First-principles data

Crystal & Space group & System & experiment & Theory & Remark & Result \\
\hline
tetragonal RhNi2Sn & P4/mmm, #123 & - & - & WC & - & D(E) averaged from about 0.2 eV below to about 0.2 eV above EF 1.087 states/eV per atom; average electron speed at the Fermi level 2.131 10⁵ m/s; spin polarisation in the vicinity of the Fermi level -17.98 %; highest spin magnetic moment among all atomic sites 0.190 μB \\
Mn3CrRu4 & Im-3m & - & - & WC & - & magnetic moment per atom 1.27 Bohr magnetons per atom \\
rhombohedral TiSiC2 & R3m, #160 & - & - & DFT (r2SCAN) & - & E_form -0.23 eV/atom \\
rhombohedral K2TlAsCl6 & R3, #146 & - & - & DFT-PBEsol & - & C13 15.97 GPa; C33 19.71 GPa; C44 10.31 GPa; Poisson's ratio (Voigt–Reuss–Hill average) 0.349; polycrystalline longitudinal sound velocity 3.017 km s⁻¹; shear sound speed (polycrystalline) 1.453 km s⁻¹ \\
tetragonal MoFe2Rh & I4/mmm, #139 & - & - & DFT (LDA) & - & D(E) averaged from about 0.2 eV below to about 0.2 eV above EF 1.199 states/eV per atom; average electron speed at the Fermi level 3.220 10⁵ m/s; highest spin magnetic moment among all atomic sites 0.000 μB \\
Cd2Mg3ZnTe6 & P1 & - & - & DFT-PBEsol & - & theoretical energy band gap 1.49 eV \\
cubic Cu4ZnSn & F-43m, #216 & - & - & PET-MAD-S 1.6 (machine-learned potential) & - & E_form 0.02 eV/atom \\
trigonal Sc2O2S & P-3m1, #164 & - & Sc2O2S (P63/mmc): volume 13.43 Å³/atom (diffraction) & DFT-PBEsol & - & volume 13.2 Å³ per atom \\
AgGaSn2 & P4/mmm & - & - & DFT-PBEsol & - & lowest zone-center optical phonon frequency (negative if imaginary) 46.65 cm^-1 \\
monoclinic CdZn2Te3 & Cc, #9 & +1.5% biaxial strain in the (001) plane & - & DFT-PBEsol & - & volume 30.4 Å³ per atom \\
tetragonal TaZr2Mo5 & I4/mmm, #139 & - & - & DFT-PBEsol & - & C33 296.0 GPa; C44 57.41 GPa; Poisson's ratio (Voigt–Reuss–Hill average) 0.342; polycrystalline longitudinal sound velocity 5.336 km s⁻¹; shear sound speed (polycrystalline) 2.614 km s⁻¹; Debye temperature from elastic constants 341.1 K \\
tetragonal FeSi2 & I4/mcm, #140 & - & FeSi2 (Cmce): formation enthalpy -81.9 kJ/mol & hybrid DFT (HSE06) & not the ground state & E_form -0.01 eV/atom \\
orthorhombic Nb2VAu & Ama2, #40 & on the lattice of Nb2VRh & - & PBEsol+DMFT & - & largest screened d-shell local moment in the paramagnetic phase 0.762 μB; maximum short-time (τ = 0) d-shell moment 2.022 μB; quasiparticle mass renormalization 1.436 \\
AgZnVS3O & P1 & - & - & DFT (r2SCAN) & doubtful: this method may have relaxed the cell to another structure than the given one & static εr 13.3 \\
rhombohedral Tl2Ga2AlSb5 & R3m, #160 & - & - & DFT (r2SCAN) & - & volumetric mass density 6.098 g/cm3; ⟨dNN⟩ 2.706 angstrom; lattice constant a 4.496 angstrom; unit-cell edge length c 55.26 angstrom; average distance from the Tl site to its 4 nearest neighbors 2.837 angstrom \\
rhombohedral OsAlCl6 & R-3m, #166 & - & - & r²SCAN+rVV10 & not the ground state & volume 30.3 Å³ per atom \\